DFT results

According to PBE+D3(BJ), the (010) surface of InGaAl2N4 [Cm] (4.8 Å film) has a theoretical energy band gap of 1.08 eV.
According to HSE06, a (11-20)-oriented PbCdSSe surface [#160] (6.3 Å film) has a theoretical energy band gap of 2.36 eV.
At the PW91 level, intermetallic Ag3Au3In2 [#25] shows a theoretical energy band gap of 0.00 eV.
According to LAK, a freestanding sheet of AlGa5Se6 (aluminum gallium selenide) has a theoretical energy band gap of 2.74 eV.
According to LDA, a freestanding sheet of SnGeSe4 [#10] (1 layer) (remark: doubtful: the gap is so narrow that the bands may be crossed or inverted) has a theoretical energy band gap of 0.14 eV.
According to LDA, a (1 0 0)-oriented Hf4CN2 surface [#139] (6.7 Å film) has a theoretical energy band gap of 0.00 eV.
At the HSEsol level, a thin (110)-oriented layer of cadmium germanium arsenide (about 8 Å thick (on the ordered crystal's own axes), with Bi for the outermost As) shows a theoretical energy band gap of 0.85 eV.
As measured, bulk ZnTe (cubic, F-43m) has a band gap of 2.26 eV (300 K). According to PBEsol, a (1 1 0)-oriented zinc-blende ZnTe surface (10.9 Å film) has a theoretical energy band gap of 1.61 eV.
According to HSE06, Na6PbO5 (sodium lead oxide) [#107] has a theoretical energy band gap of 2.50 eV.
As measured, bulk PbS (Fm-3m) has a band gap of 0.4 eV (bulk). According to HSE06, the (1 1 0) facet of galena (lead sulphide) [#225] (18.8 Å film) has a theoretical energy band gap of 0.52 eV.
Measurements on bulk SiO2 (P42/mnm) find an optical gap of 8.75 eV (single crystal, 290 K, optical absorption threshold). At the PBE level, a (1 0 0)-oriented rutile-type silicon dioxide surface (6.4 Å film) shows a theoretical energy band gap of 4.55 eV.
According to r2SCAN, In2Al4Ga2As5N3 [#6] has a theoretical energy band gap of 0.00 eV.
In the lab, bulk MgO (rock salt, Fm-3m) shows a band gap of 7.83 eV. According to PBE0@PBE, a (1 1 0)-oriented magnesia surface [#225] (8.9 Å film) has a theoretical energy band gap of 4.39 eV.
According to AM05, intermetallic FeNi2 [#139] has a theoretical energy band gap of 0.00 eV.
When bulk GeS2 (amorphous) is measured, the optical gap is 3.15 eV. According to r²SCAN+D3(BJ), a freestanding sheet of germanium(IV) sulfide [#137] (3 layers) has a theoretical energy band gap of 1.64 eV.
According to PBEsol, Cr2TiS4 (chromium titanium sulfide) [#12] has a theoretical energy band gap of 0.00 eV.
According to r2SCAN, a thin (100)-oriented layer of osmium diantimonide (about 9 Å thick) has a theoretical energy band gap of 0.00 eV.
At the r2SCAN level, a (1 1 0)-oriented MoGeSi surface [#107] (11.5 Å film) shows a theoretical energy band gap of 0.00 eV.
According to PBEsol, intermetallic CsK [#123] has a theoretical energy band gap of 0.00 eV.
According to HSE06@PBE, a (1 0 0)-oriented orthorhombic barium hydride surface (13.3 Å film) has a theoretical energy band gap of 3.83 eV.
As measured, Li2CO3 (C2/c) has an optical gap of 7.5 eV (roughly, between 7.1 and 7.6 eV by the onset's assumed shape, at 295 K, by reflection electron energy loss spectroscopy). According to PBEsol, lithium carbonate [#12] has a theoretical energy band gap of 4.41 eV.
In experiments on bulk Sn (α, Fd-3m), the band gap is 0.0 eV (0 K). At the PBE level, a (1 1 0)-oriented α-tin surface (18.8 Å film, hydrogen-capped) shows a theoretical energy band gap of 0.00 eV.
At the HSE06@PBE level, SnPS3 [#148] shows a theoretical energy band gap of 2.10 eV.
When GaAlO3 (alloy, R-3c) is measured, the band gap is 6.45 eV (film, XPS energy-loss onset). According to HSE06@PBE, the (100) surface of β-GaAlO3 [C2/m] (11.8 Å film) has a theoretical energy band gap of 4.74 eV.